Computed values

1. SnBr4 (space group I-42m): HSE06+D3 volume per atom 41.1 Å³ per atom; vs lab value: SnBr4 (P21/c): volume 38.96 Å³/atom (diffraction)
2. InGa2Al3As6 (space group Pmm2): PBEsol formation energy -0.34 eV atom⁻¹
3. SrMg₂H₆ (space group #162): optPBE-vdW (remark: without LO-TO splitting) maximum zone-center phonon frequency (no LO-TO splitting) 1335 cm⁻¹
4. Hf₃ZrO₈ (space group #10): PBEsol volume per atom 12.5 Å³ per atom